Simulation summary

AuNiSb4 [P21/c] was studied in DFT (r2SCAN), where its atomic volume equals 22.8 Å³ per atom.
RuSc5 [C2/m] (no spin) was studied in r2SCAN+rVV10, where its atomic volume equals 21.9 Å³ per atom.
Within DFT (r2SCAN), Al7O32RhRu8 [P-1] is found to have an atomic volume of 9.9 Å³ per atom.
Within DFT (r2SCAN), monoclinic HfO2 [P21/c] is found to have an atomic volume of 11.5 Å³ per atom. Experimentally, it has a volume of 11.53 Å³/atom (diffraction).
GaHf3N2 [P63/mmc] was studied in r2SCANh, where its atomic volume equals 14.1 Å³ per atom.
Within DFT (r2SCAN), L10 HgPd is found to have an atomic volume of 17.5 Å³ per atom. In the lab, it shows a volume of 16.95 Å³/atom (diffraction).
Within DFT (r2SCAN), V2O5 [Pnma] is found to have an atomic volume of 12.9 Å³ per atom. When V2O5 (Pmmn) is measured, the volume is 12.80 Å³/atom (292 K, diffraction).
Ca3ZnGe2 [Pnma] was studied in r2SCAN+rVV10, where its atomic volume equals 25.0 Å³ per atom.
GePd6Sr2 [C2/m] was studied in revTPSS, where its atomic volume equals 18.6 Å³ per atom.
Within r2SCAN+rVV10, Ga2MgN4Si [Pmn21] is found to have an atomic volume of 10.9 Å³ per atom.
Cd24Zn7CoO32 [Cm] was studied in DFT (r2SCAN), where its atomic volume equals 15.0 Å³ per atom.
Within HSE06+D3, Cu2Se2SiTe2Zn [P1] is found to have an atomic volume of 22.9 Å³ per atom.
BrClPt [R-3m] was studied in r2SCAN+rVV10, where its atomic volume equals 25.1 Å³ per atom.
PtS2 [P-3m1] was studied in HSE06+D3, where its atomic volume equals 17.1 Å³ per atom. Experimentally, it has a volume of 18.26 Å³/atom (diffraction).
Ca5Zn3 [I4/mcm] was studied in DFT (r2SCAN), where its atomic volume equals 29.3 Å³ per atom.
scheelite-type AsNdO4 was studied in DFT (r2SCAN), where its atomic volume equals 12.7 Å³ per atom.
Within r2SCAN+U, CaLaMgO6W [Pc] is found to have an atomic volume of 12.2 Å³ per atom.
Within DFT (r2SCAN), IrSr4Zn3 [Pm] is found to have an atomic volume of 29.5 Å³ per atom.
Within DFT (r2SCAN), LiNbO3 [Pnma] is found to have an atomic volume of 10.2 Å³ per atom. When LiNbO3 (R3c) is measured, the volume is 10.62 Å³/atom (293 K, diffraction).
Al7HfO48Ta16 [Fmmm] was studied in r2SCANh, where its atomic volume equals 10.8 Å³ per atom.
Within hybrid DFT (HSE06), Fe2O7P2 [P-1] is found to have an atomic volume of 11.5 Å³ per atom. Experiment gives it a volume of 11.12 Å³/atom (diffraction).
Ni8Sn7Si(BO3)16 [R-3] was studied in r2SCAN+U, where its atomic volume equals 9.3 Å³ per atom.
Ca2O6SbSc [P21/c] was studied in r2SCAN+rVV10, where its atomic volume equals 12.1 Å³ per atom.
Within DFT (r2SCAN), BaAg3F6 [Cmmm] is found to have an atomic volume of 18.1 Å³ per atom.